hexagonal Ga1 Hf5 Sn3 in P6_3/mcm, no. 193, substitutional titanium impurity at the hafnium site (Ti_Hf) (8-fold site), sublattice concentration 1/20 | DFT-PBEsol | cell length a: 8.525 Å | c-axis lattice parameter: 5.738 Å | average bond length at the dopant site (8 nearest neighbors): 2.931 Å | relative change in volume per atom: -0.593 %
Pt | PET-OMAD-S (machine-learned potential) | longitudinal acoustic velocity (polycrystalline average): 3.828 km s⁻¹ | transverse wave speed cT in a polycrystalline solid: 1.355 km s⁻¹ | Debye temperature from elastic constants: 185.9 K; vs experiment: longitudinal speed of sound 3.96 km/s (298 K), transverse speed of sound 1.67 km/s (298 K), Debye temperature 237 K (compiled low-temperature limit)
orthorhombic Mo1 Si8 Ta2 Ti4 W1 in Amm2, no. 38 | DFT-PBE (remark: doubtful: it includes the strain energy of another functional's geometry) | formation energy per atom: -0.4 eV per atom
monoclinic Mo1 S4 Ta1 in Pm, no. 6 | DFT (LDA) | near-Fermi-level density of states (DOS, window half-width ≈ 0.2 eV): 0.449 states/eV per atom
(110)-oriented Cd1 Te1 surface, 11.7 Å slab | DFT-PBE | surface energy: 0.2 J m⁻²
B20 PtGa, neutral gallium-on-platinum antisite (Ga_Pt), calculated in a cell of 32 atoms | DFT-PBE (remark: doubtful: the result may have an error that comes from the set-up or the analysis) | mean radial shift ⟨Δr⟩ of the defect's first neighbours (negative if inward): 0.015 Å
tetragonal Al1 Co1 Cu1 Ni1 in I-4m2, no. 119, neutral vacant nickel site (Va_Ni), 32-atom simulation cell, with respect to the elemental phases | PET-OMat-S (machine-learned potential) | energy of formation: 1.3 eV
orthorhombic Ir1 O4 Ru1 in Cmmm, no. 65, neutral vacant iridium site (Va_Ir), in-plane biaxial strain of -1.5%, (100)-oriented ({110} in the tetragonal setting), supercell size 24 atoms | DFT-PBEsol | mean radial shift ⟨Δr⟩ of the defect's first neighbours (negative if inward): 0.138 Å | largest host-atom relaxation distance: 0.178 Å
(110)-oriented tetragonal Ru2 Ta1 Ti1 surface in P4/mmm, no. 123, 8.8 Å slab | DFT-PBEsol | vacuum work function: 4.7 eV
(11-20)-oriented trigonal Al1 As1 In1 P1 surface in P3m1, no. 156, 8.2 Å slab | DFT-PBE | surface energy: 0.5 J m⁻²
rhombohedral As1 Li2 P1 Zn2 in R3m, no. 160 | PET-OMat-S (machine-learned potential) | C44: 48.07 GPa | Poisson's ratio (Hill): 0.171 | longitudinal acoustic velocity (polycrystalline average): 5.513 km s⁻¹ | transverse wave speed cT in a polycrystalline solid: 3.475 km s⁻¹ | Debye temperature from elastic constants: 444.5 K
ZrTi3GaAl3 in Pm | DFT (r2SCAN) | formation energy per atom: -0.5 eV per atom
trigonal Co3 Si5 Zn1 in P3m1, no. 156, neutral cobalt-on-zinc antisite (Co_Zn), 36-atom simulation cell, with respect to the elemental phases | DFT-PBE | energy of formation: -0.1 eV
MgCN2 in R-3m, neutral Mg vacancy, 32-atom cell, from the pure elements | DFT-PBEsol | energy of formation: 6.8 eV
Be3Zn3S4Se2 in Cm, (010) surface, 16.8 Å film | DFT-PBE | VBM depth below vacuum: 6.1 eV
(110)-oriented tetragonal Ag1 Al2 Cu1 surface in P4mm, no. 99, 7.9 Å slab | PBE+D3 (remark: doubtful: it includes the strain energy of another functional's geometry) | surface energy: 1.5 J m⁻²
triclinic C1 N2 Zr3 in P-1, no. 2 | TPSS | near-Fermi-level density of states (DOS, window half-width ≈ 0.4 eV): 0.277 states/eV per atom
monoclinic Cd1 Mg2 O5 Zn2 in Cm, no. 8 | SevenNet-0 (machine-learned potential) | bulk elastic modulus: 114 GPa
Cs3BrI2 in Cmmm, (100) surface, 15.7 Å film | PBE0@PBE | E_vac − E_CBM: 0.8 eV
trigonal Hg1 S2 Se1 Zn2 in P3m1, no. 156, substitutional gold impurity at the mercury site (Au_Hg) (next to 1 S and 3 Se), sublattice concentration 1/6 | DFT-PBE (remark: doubtful: the moment doesn't fit the electron count, so bands are partly filled on this k-mesh) | total magnetic moment per cell: 0.556 μB | largest atomic spin magnetic moment: 0.070 μB
BiSb3 in R3m, (11-20) surface, 8.8 Å film | DFT-PBEsol | VBM depth below vacuum: 4.3 eV
1H-CaAlSi in P-6m2, (11-20) surface, 4.2 Å film | PBE+D3 | vacuum work function: 3.9 eV
(001)-oriented tetragonal ordered Sc0.5Al0.5N surface in I4_1/amd, no. 141, 4.2 Å slab | PET-MAD-S 1.6 (machine-learned potential) | surface energy: 1.6 J m⁻²
CuRu3 in Pm-3m | DFT-PBEsol | bulk elastic modulus: 283 GPa
orthorhombic Al5 Co1 Ni4 in Cmmm, no. 65 | DFT-PBEsol | volume: 12 Å^3/atom
(110)-oriented NaCl-type TlBr surface, 4.6 Å slab | PW91 | E_vac − E_CBM: 2.3 eV
orthorhombic Co1 Fe2 Ni2 Pt3 in Fmm2, no. 42 | DFT-PBEsol | mass per unit volume: 14.36 g/cm³ | mean nearest-neighbour distance: 2.567 Å | cell length a: 5.290 Å | lattice parameter b: 8.364 Å | c-axis lattice parameter: 9.128 Å | average distance from Pt to its 12 nearest neighbors: 2.616 Å
Y2C2IBr, Se substituting for Br in a sheet, 1 in 4 | rev-vdW-DF2 | near-Fermi-level density of states (DOS, window half-width ≈ 0.4 eV): 0.235 states/eV per atom
CrWCN in Pmm2, V substituting for Cr, 12.5% V | DFT (r2SCAN) | near-Fermi-level density of states (DOS, window half-width ≈ 0.4 eV): 0.370 states/eV per atom
(001)-oriented tetragonal O2 Ru1 surface in P4_2/mnm, no. 136, 7.7 Å slab | DFT-PBEsol | vacuum work function: 4.4 eV; vs experiment: O2 Ru1 (P42/mnm): work function 5 eV (approximate, electrode)
monoclinic Ge1 N8 Si2 Sn3 in Pm, no. 6 | DFT-PBEsol | cell length a: 8.234 Å | lattice parameter b: 3.176 Å | c-axis lattice parameter: 8.263 Å | mass per unit volume: 5.271 g/cm³ | mean nearest-neighbour distance: 1.843 Å | angle β between the conventional lattice vectors a and c: 119.5 degrees
(100)-oriented orthorhombic Ge1 O4 Zr1 surface in Cmmm, no. 65, 13.1 Å slab | DFT-PBE (remark: doubtful: it includes the strain energy of another functional's geometry) | surface energy: 0.7 J m⁻²